{"compound": "NiAuCu2", "space_group": "R3m, No. 160", "method": "DFT (r2SCAN)", "minimum optical phonon frequency ω_min at the Γ point (imaginary modes negative) [cm-1]": 61.18}
{"compound": "Mg2Zn3S5", "space_group": "R3m, No. 160", "system": "+2.25% shear deformation between [1-100] and [11-20]", "method": "AM05", "calculated minimum direct band gap [eV]": 2.264}
{"compound": "KYSe2", "space_group": "P-3m1, No. 164", "method": "hybrid DFT (HSE06)", "formation energy [eV/atom]": -1.96}
{"compound": "H3SBr", "space_group": "R3m", "system": "+3% uniaxial strain along [1-100]", "method": "PBEsol+D4", "remark": "without LO-TO splitting", "highest phonon wavenumber at q = 0 (without LO–TO splitting) [cm-1]": 2048}
{"compound": "Au2NiSn", "space_group": "P4/mmm", "method": "BLYP", "average volume per atom [Å³/atom]": 18.4}
{"compound": "Ta2Au", "space_group": "Fmmm, No. 69", "system": "at the lattice parameters of Ta2Pd", "method": "hybrid DFT (HSE06)", "calculated energy band gap [eV]": 0.00}
{"compound": "ZnN", "space_group": "F-43m, No. 216", "system": "at the lattice parameters of CoN", "method": "hybrid DFT (HSE06)", "calculated energy band gap [eV]": 0.00}
{"compound": "CoBiS", "space_group": "Pmn2_1, No. 31", "system": "biaxially strained by +2.25% in the (010) plane", "method": "r2SCAN-L", "average volume per atom [Å³/atom]": 18.9}
{"compound": "cobalt diboride", "space_group": "P6_3/mmc, No. 194", "method": "hybrid DFT (HSE06)", "average volume per atom [Å³/atom]": 7.5}
{"compound": "ZnSbO2F", "space_group": "P2_1/m, No. 11", "method": "rVV10", "direction-averaged hole mass m_h (harmonic mean) [mₑ]": 1.589, "polycrystalline shear modulus in the Voigt-Reuss-Hill approximation [GPa]": 27.12, "aggregate Young's modulus Y (VRH) [GPa]": 70.86, "Voigt-Reuss-Hill Poisson ratio ν_VRH": 0.306}
{"compound": "hexagonal MnCoGe", "space_group": "P6_3/mmc, No. 194", "method": "DFT (r2SCAN)", "a-axis lattice constant [Å]": 4.068, "cell length c [Å]": 5.324, "ρ_calc [g/cc]": 8.116, "average nearest-neighbour interatomic distance [Å]": 2.453, "shortest Co–X distance (X in the first shell) [Å]": 2.349, "longest center-to-vertex distance in the Co coordination polyhedron [Å]": 2.700, "observed": "a = 4.067, c = 5.284 Å (neutron diffraction)"}
{"compound": "CaY2Ag2Au", "space_group": "I4mm, No. 107", "method": "r2SCAN+D3(BJ)-ATM", "average volume per atom [Å³/atom]": 23.5}
{"compound": "HfZr3O2", "space_group": "C2/m, No. 12", "method": "DFT (r2SCAN)", "ρ_calc [g/cc]": 8.519, "average nearest-neighbour interatomic distance [Å]": 2.275, "a-axis lattice constant [Å]": 10.28, "unit-cell parameter b [Å]": 6.402, "cell length c [Å]": 7.684, "angle β between the conventional lattice vectors a and c [degrees]": 131.7}
{"compound": "CaTe", "space_group": "Pmmn", "method": "DFT (PBEsol)", "average volume per atom [Å³/atom]": 46.0, "observed": "CaTe (Fm-3m): volume = 31.93 Å³/atom (diffraction)"}
{"compound": "Cs2PtI2Br2", "space_group": "Pmm2, No. 25", "method": "LAK", "effective mass of electrons [mₑ]": 0.69}
{"compound": "Sc4RuCo", "space_group": "I422, No. 97", "method": "optB88-vdW", "formation energy [eV/atom]": -0.40}
{"compound": "Sc3ZnAl3Ge2", "space_group": "P-62m", "method": "AM05", "average DOS within approximately ±0.2 eV of the Fermi level [states/eV per atom]": 0.504}
{"compound": "Mg5SSe4", "space_group": "Immm, No. 71", "system": "+3.6% [010] uniaxial strain", "method": "hybrid DFT (HSE06)", "calculated energy band gap [eV]": 2.63}
{"compound": "Pd3AgCu2", "space_group": "P-3m1, No. 164", "method": "DFT (r2SCAN)", "average DOS within approximately ±0.2 eV of the Fermi level [states/eV per atom]": 0.445}
{"compound": "Ge2S3Se", "space_group": "Pm, No. 6", "system": "at the lattice parameters of Hf2S3Se", "method": "hybrid DFT (HSE06)", "calculated energy band gap [eV]": 1.06}
{"compound": "In2AlP2As", "space_group": "P3m1, No. 156", "system": "biaxially strained by +1% in the (0001) plane", "method": "DFT (r2SCAN)", "average volume per atom [Å³/atom]": 25.1}
{"compound": "InGaSbAs", "space_group": "P4/nmm, No. 129", "method": "OFR2", "remark": "doubtful: it includes the strain energy of another functional's geometry", "formation energy [eV/atom]": -0.01}
{"compound": "CaTl2Br4", "space_group": "C2/m", "method": "hybrid DFT (HSE06)", "calculated energy band gap [eV]": 4.17}
{"compound": "Ti2TaSn", "space_group": "Ama2", "method": "MACE-MPA-0 (machine-learned potential)", "minimum optical phonon frequency ω_min at the Γ point (imaginary modes negative) [cm-1]": 70.90}
{"compound": "Nb4GePN2", "space_group": "P-6m2, No. 187", "method": "r2SCAN+rVV10", "average volume per atom [Å³/atom]": 13.9}
{"compound": "AgPt2Si", "space_group": "C2/m", "system": "on the lattice of RhPt2Si", "method": "DFT (PBEsol)", "average DOS within approximately ±0.2 eV of the Fermi level [states/eV per atom]": 0.274}
{"compound": "Rb2KAu3Bi2", "space_group": "R-3m, No. 166", "method": "DFT (PBEsol)", "effective mass of electrons [mₑ]": 0.24}
{"compound": "InGaNBi", "space_group": "P3m1, No. 156", "method": "hybrid DFT (HSE06)", "average DOS within approximately ±0.2 eV of the Fermi level [states/eV per atom]": 0.175, "polycrystalline shear modulus in the Voigt-Reuss-Hill approximation [GPa]": 14.49, "aggregate Young's modulus Y (VRH) [GPa]": 38.33, "stiffness matrix element C11 [GPa]": 104.8, "stiffness matrix element C12 [GPa]": 36.29, "stiffness matrix element C13 [GPa]": 5.46}
{"compound": "Ti2Nb4NiRu5", "space_group": "I4/mmm, No. 139", "method": "DFT (r2SCAN)", "ρ_calc [g/cc]": 9.465, "average nearest-neighbour interatomic distance [Å]": 2.678, "a-axis lattice constant [Å]": 4.300, "cell length c [Å]": 19.58, "mean separation ⟨d⟩ between ruthenium and its 14 closest neighbors [Å]": 2.871, "mean separation ⟨d⟩ between nickel and its 14 closest neighbors [Å]": 2.907}
{"compound": "yttrium monoaluminate", "space_group": "R-3c, No. 167", "method": "hybrid DFT (HSE06)", "remark": "doubtful: it includes the strain energy of another functional's geometry", "formation energy [eV/atom]": -3.50, "observed": "YAlO3 (perovskite, Pnma): formation enthalpy = -1813.4 kJ/mol (298 K)"}
{"compound": "bismuth(III) oxyiodide", "space_group": "C2/m, No. 12", "method": "r2SCAN+D3(BJ)", "minimum optical phonon frequency ω_min at the Γ point (imaginary modes negative) [cm-1]": 43.43}
{"compound": "SrLiCu2", "space_group": "R-3m, No. 166", "method": "MACE-MPA-0 (machine-learned potential)", "B_0 [GPa]": 31}